Computed values

InBNP in R3m, at 5 GPa
functional: HSEsol
volume per atom: 13.1 Å³/atom

RbRhTe2 in R3m
functional: vdW-DF2
remark: doubtful
reciprocal of the direction-averaged inverse hole effective mass: 3.027 m₀

SrAu4P2 in R-3m
functional: GGA-PBEsol
calculated E_gap: 0.00 eV

ScNbO4 (scandium niobate) in P21/c
functional: SevenNet-0+D3(BJ) (machine-learned potential)
ΔEf: -3.05 eV atom⁻¹

Zn2HgAsI3 in Pm, +0.8% biaxial strain parallel to (010)
functional: AM05
calculated E_gap: 0.76 eV

LaCuC2 in Amm2
functional: GGA-PBEsol
N(E) within ~0.2 eV of EF: 0.274 states/eV per atom
mean magnitude of the group velocity on the Fermi surface: 4.264 10⁵ m/s
directionally averaged bare plasma frequency: 3.382 eV
mean ρ0 × λ over crystal directions: 22.13 10⁻¹⁶ Ω m²

RuIrGe2 in P4/mmm
functional: DFT-LDA
N(E) within ~0.2 eV of EF: 0.703 states/eV per atom
mean magnitude of the group velocity on the Fermi surface: 3.801 10⁵ m/s

TiNiSn in P63/mmc
functional: r2SCAN meta-GGA
crystallographic density Dx: 7.921 g/cc
mean distance to the closest neighbouring atom: 2.633 Å
lattice constant a: 4.386 Å
unit-cell edge length c: 5.671 Å
mean Ti-site bond distance (CN = 14): 2.892 Å
measured: TiNiSn (AgAsMg type, F-43m): density 7.14 g/cm³ (powder, X-ray density)

CaRhN in P4/mmm
functional: optB88-vdW
lowest q = 0 optical phonon frequency ν_opt (minus sign if imaginary): 159.3 cm^-1

Cs2MgGeTe4 in I-42m
functional: DFT-LDA
remark: doubtful: it includes the strain energy of another functional's geometry
ΔEf: -0.70 eV atom⁻¹

MoN2F4 in P-1, uniaxial strain ∥ [100]: +1.6%, transverse dimensions constant
functional: rVV10
magnetic moment: 0.29 μ_B/atom

Cd2Zr2Zn in I4/mmm
functional: HSE06 hybrid DFT
remark: doubtful: it includes the strain energy of another functional's geometry
ΔEf: -0.17 eV atom⁻¹

Sr2ScIn3O8 in Cm
functional: r2SCAN meta-GGA
low-frequency dielectric constant: 18.0

Sb2OSTe in C2/m
functional: BEEF-vdW
ΔEf: -0.58 eV atom⁻¹

ordered Ta0.5Nb0.5Mo3 in P4/mmm, +2% biaxial strain parallel to (100)
functional: GGA-PBEsol
remark: without LO-TO splitting
highest-frequency Γ mode without LO–TO splitting: 259 cm^-1

Mg4NbO5 in I4/m
functional: r2SCAN meta-GGA
remark: without LO-TO splitting
highest-frequency Γ mode without LO–TO splitting: 573 cm^-1

Mg2Ta2O7 in C2/m
functional: r2SCAN meta-GGA
calculated E_gap: 4.47 eV

Hf2V3Co in R-3m
functional: optPBE-vdW
N(E) within ~0.2 eV of EF: 0.862 states/eV per atom

ScYO3 in P21/m
functional: r2SCAN meta-GGA
mean Sc-site bond distance (CN = 7): 2.308 Å

La2NiCuGe2 in P-6m2
functional: HSE06 hybrid DFT
compression modulus: 85 GPa

MgV2O6 (magnesium metavanadate) in C2/m, -2.4% biaxial strain parallel to (010)
functional: GGA-PBEsol
remark: without LO-TO splitting
highest-frequency Γ mode without LO–TO splitting: 1005 cm^-1
measured: unstrained MgV2O6 (C2/m): highest zone-centre phonon 925 cm⁻¹ (powder, Raman)

ZrNbF6 in Fm-3m, using the TiNbF6 cell parameters
functional: mTASK
remark: doubtful: a missing or small moment may come from starting with too little spin, or none
calculated E_gap: 0.00 eV

Y2CBr2 in R-3m, +3.6% shear strain between [11-20] and [0001]
functional: rVV10
strain-induced change in total energy: 1.018 meV per atom
shear component of the stress tensor: 0.371 GPa

Pt2Cd3 in P-3m1
functional: GGA-PBEsol
remark: without LO-TO splitting
highest-frequency Γ mode without LO–TO splitting: 185 cm^-1

ScRuCoIn in F-43m
functional: GAM
ΔEf: -0.16 eV atom⁻¹

La2AlInO6 in R-3
functional: CAM-B3LYP
calculated E_gap: 9.15 eV

Ca2Al3 in Fdd2
functional: optB86b-vdW
N(E) within ~0.2 eV of EF: 0.487 states/eV per atom

Sc2C (discandium carbide) in P-3m1
functional: HISS
calculated E_gap: 0.00 eV

Sc2Ir in I4/mmm
functional: HSE06 hybrid DFT
calculated E_gap: 0.00 eV

HfZrTiTeS5 in P1
functional: optB88-vdW
remark: doubtful: it includes the strain energy of another functional's geometry
ΔEf: -1.53 eV atom⁻¹

CaAg2SeTe in P3m1
functional: HSE06 hybrid DFT
ΔEf: -0.91 eV atom⁻¹

CoPt2Ni in C2/m
functional: HSE06 hybrid DFT
volume per atom: 13.9 Å³/atom